InGaSTe in Fmmm, at 1 GPa by r²SCAN -> volume 26.8 Å³ per atom
Fe₂Pt₂Co₃ in I4/mmm by PBE -> formation energy -0.04 eV per atom
W₂MoSi₄Ge₂ in C2, -3.6% biaxial strain in the (001) plane by PBE -> volume 13.6 Å³ per atom
yttrium niobate (YNbO₄) in P2₁/c, -1% biaxial strain in the (100) plane by PBEsol (remark: doubtful) -> electron effective mass 0.65 electron masses
KSc₂AgSe₄ in P2/m by PET-MAD-S 1.6 (machine-learned potential) -> bulk modulus 48 GPa
ZrTi2N3 in P2/m, -1.2% uniaxial strain along [010] by PBEsol -> lattice constant a 5.328 Å, lattice constant b 3.033 Å, lattice constant c 7.543 Å, density 6.238 g/cm³, mean distance to the nearest neighbour 2.140 Å, shortest distance from Ti to its first shell of neighbours 2.097 Å
Ta₂NbN₃ in P3, -1.6% uniaxial strain along [11-20] by SevenNet-0 (machine-learned potential) -> energy relative to the unstrained cell 1.503 meV/atom, uniaxial stress, positive in tension -2.557 GPa
Fe₃AlH in Pm3̄m by LDA (remark: doubtful: it includes the strain energy of another functional's geometry) -> formation energy -0.24 eV per atom
Ge₃Si in P3m1, -2.25% biaxial strain in the (0001) plane by r²SCAN -> energy relative to the unstrained cell 15.10 meV/atom, mean in-plane stress, positive in tension -5.016 GPa
CdZnTe2 in P-4m2 by PBEsol -> lattice constant a 4.423 Å, lattice constant c 6.320 Å, density 5.815 g/cm³, mean distance to the nearest neighbour 2.683 Å
Ba₂ZnN₂ in I4/mmm by PBEsol -> density 5.516 g/cm³, mean distance to the nearest neighbour 2.143 Å, lattice constant a 4.149 Å, lattice constant c 12.87 Å, mean distance from the Ba site to its 5 nearest neighbours 2.876 Å; vs measured: a = 4.152, c = 13.055 Å (diffraction)
WMoSe₂Te₂ in Pm, +1% uniaxial strain along [100] by TPSS -> calculated band gap 0.00 eV
rutile vanadium dioxide in P4₂/mnm, +2% uniaxial strain along [001], other dimensions held by PW91 -> density of states within about 0.2 eV of the Fermi level 0.525 states/eV per atom, spin polarisation near the Fermi level 98.52 %, largest spin moment on one atom 0.932 μB
BaPbHf₂O₆ in P4/mmm, -3% biaxial strain in the (001) plane by TPSS -> calculated smallest direct gap 3.586 eV
MgGeTe₃ in Pm by LDA (remark: doubtful: it includes the strain energy of another functional's geometry) -> formation energy -0.24 eV per atom
La₈CoNi₃O₁₇ in C2 by PBE+U -> formation energy -3.01 eV per atom
Ge₇Si in P3m1, +3% biaxial strain in the (0001) plane by Tersoff (force field) -> energy relative to the unstrained cell 22.18 meV/atom, mean in-plane stress, positive in tension 5.048 GPa
zincblende scandium nitride by PBE -> volume 14.6 Å³ per atom; vs measured: ScN (Fm-3m): volume = 10.94 Å³/atom (diffraction)
HfTiCl₆ in P312, at 3 GPa by PBE+D3(BJ) -> lattice constant a 5.913 Å, lattice constant c 5.626 Å, density 4.280 g/cm³, mean distance to the nearest neighbour 2.444 Å, mean distance from the Ti site to its 6 nearest neighbours 2.442 Å
SnSi₄C₅ in R3m, at 3 GPa by PET-MAD-S 1.6 (machine-learned potential) -> lowest optical phonon at the zone centre (negative if imaginary) 101.7 cm⁻¹
SnGe₄SeTe₄ in Cm, -1% biaxial strain in the (010) plane by PET-OMAD-S (machine-learned potential) -> energy relative to the unstrained cell 1.281 meV/atom, mean in-plane stress, positive in tension -0.803 GPa
CuPt-ordered InAlP₂, -1.5% biaxial strain in the (0001) plane by PET-OMAD-S (machine-learned potential) -> energy relative to the unstrained cell 4.805 meV/atom, mean in-plane stress, positive in tension -2.304 GPa
zinc telluride (ZnTe) in P6₄22 by MACE-MPA-0 (machine-learned potential) (remark: without LO-TO splitting) -> highest zone-center phonon 178 cm⁻¹; vs measured: ZnTe (zinc blende, F-43m): highest zone-centre phonon = 177 cm⁻¹ (single crystal, 300 K, off-resonance Raman)
HfNbCr₂Mo₄ in P4/mmm by AM05 (remark: doubtful: it includes the strain energy of another functional's geometry) -> formation energy 0.07 eV per atom
TiNiAl₂ in Pmn2₁ by PBE -> density of states within about 0.2 eV of the Fermi level 0.719 states/eV per atom
HfVN₂ in P4/mmm, on the lattice of HfNbN2 by LAK -> density of states within about 0.2 eV of the Fermi level 0.327 states/eV per atom, mean Fermi velocity 4.537 10⁵ m/s, spin polarisation near the Fermi level 47.46 %, largest spin moment on one atom 1.986 μB
Sb₂Te₂ClI in P3m1 by PBE+D3(BJ) -> lowest optical phonon at the zone centre (negative if imaginary) 22.76 cm⁻¹
YIn₂GaAs₄ in Pmm2 by MACE-MPA-0 (machine-learned potential) (remark: without LO-TO splitting) -> highest zone-center phonon 179 cm⁻¹
Cs₂K₂Co₂O₅ in P2₁/c by r²SCAN -> magnetic moment 0.00 μB per atom
PbGeO₂ in P4/nmm by rev-vdW-DF2 -> formation energy -1.18 eV per atom
HfNiGe₂Si₂ in F222, at 3 GPa by PBE -> density of states within about 0.2 eV of the Fermi level 0.558 states/eV per atom
strontium aluminum tantalate (Sr₂AlTaO₆) in P4/mmm by PBE0@PBE -> calculated smallest direct gap 4.218 eV